- Li2CdSnS4 [Pmn21]: HSE calculated E$_{g}$^dir 3.10 eV; vs experimental value: optical gap 3.26 eV (diffuse-reflectance spectroscopy)
- Mg2HgZnSe4 [I-42m]: HSE calculated E$_{g}$^dir 2.14 eV
- La$_{3}$Ga$_{3}$Al$_{2}$SnO$_{14}$ [P321, #150]: r2SCANh calculated E$_{g}$^dir 5.52 eV, D$_{calc}$ 5.66 g/cm³, E$_{compound}$ − E$_{competing}$ phases 17 meV atom⁻¹
- AgScSe$_{2}$ [P$\bar{3}$m1, #164]: r2SCANh calculated E$_{g}$^dir 2.17 eV, calculated band gap including spin-orbit coupling 1.44 eV, D$_{calc}$ 5.91 g/cm³, E$_{compound}$ − E$_{competing}$ phases -6 meV atom⁻¹; vs experimental value: AgScSe2 (orthorhombic, AgErSe2 type, P212121): density 5.33 g/cm³ (X-ray density)
- TaSbO4 [Pnna]: r2SCANh calculated E$_{g}$^dir 4.14 eV, calculated band gap including spin-orbit coupling 4.05 eV, D$_{calc}$ 7.47 g/cm³, E$_{compound}$ − E$_{competing}$ phases -31 meV atom⁻¹; vs experimental value: TaSbO4 (phase not stated): band gap 3.7 eV (powder); TaSbO4 (stibiotantalite, Pna21): density 7.5 g/cm³ (single crystal, specific gravity); TaSbO4 (Pna21): band gap 3.7 eV (powder, diffuse reflectance)
- galenobismutite (PbBi$_{2}$S$_{4}$): HSE calculated E$_{g}$^dir 1.64 eV
- BiScS$_{3}$ [R3c, #161]: HSE calculated E$_{g}$^dir 2.46 eV
- Li2Zn3Ti6O16 [P21]: HSE calculated E$_{g}$^dir 4.75 eV, D$_{calc}$ 4.27 g/cm³, E$_{compound}$ − E$_{competing}$ phases 0 meV atom⁻¹
- ZnGa3ON3 [P1]: HSE calculated E$_{g}$^dir 2.61 eV, D$_{calc}$ 5.98 g/cm³, E$_{compound}$ − E$_{competing}$ phases 33 meV atom⁻¹
- AgPt$_{2}$Se$_{4}$ [P2/m, #10]: HSE calculated E$_{g}$^dir 1.15 eV
- Cs$_{2}$SiB$_{4}$O$_{9}$ [C2, #5]: HSE calculated E$_{g}$^dir 6.44 eV
- Ca$_{2}$CdAs$_{2}$ [Cmc2$_{1}$, #36]: HSE calculated E$_{g}$^dir 1.57 eV; vs experimental value: band gap 1.0 eV (UV/vis absorption)
- CaMg2N2 [P-3m1]: HSE calculated E$_{g}$^dir 3.27 eV, D$_{calc}$ 2.97 g/cm³, E$_{compound}$ − E$_{competing}$ phases -46 meV atom⁻¹; vs experimental value: band gap 3.2 eV (trigonal P-3m1, powder, 300 K, diffuse reflectance)
- In$_{2}$O$_{3}$ [Pbcn, #60]: HSE calculated E$_{g}$^dir 2.48 eV; vs experimental value: In2O3 (cubic bixbyite, Ia-3): band gap 2.9 eV
- Na4GeO4 [P-1]: HSE calculated E$_{g}$^dir 4.75 eV, calculated band gap including spin-orbit coupling 4.66 eV
- AgHg$_{2}$GaS$_{4}$ [I$\bar{4}$2m, #121]: HSE calculated E$_{g}$^dir 1.19 eV, calculated band gap including spin-orbit coupling 1.18 eV, D$_{calc}$ 6.16 g/cm³, E$_{compound}$ − E$_{competing}$ phases 2 meV atom⁻¹